DFT results

formula  theory  relative coherence contribution to the lattice thermal conductivity at room temperature (BTE, r2SCAN) [%]  κ$_{ph}$ anisotropy ratio (max/min, 300 K, r2SCAN-BTE)  smallest principal value of the lattice thermal conductivity tensor at room temperature from the Boltzmann transport equation with r²SCAN [W/(m K)]  mean relative spectral width of the phonon modes at room temperature from Boltzmann transport theory at the r²SCAN level [%]  r2SCAN direction-averaged lattice thermal conductivity κ$_{L}$ at room temperature [W/(m K)]  measured
ZnTe  Boltzmann equation in r²SCAN  1.00  1.00  19.22  1.00  19.2  thermal conductivity = 18 W/(m K) (300 K)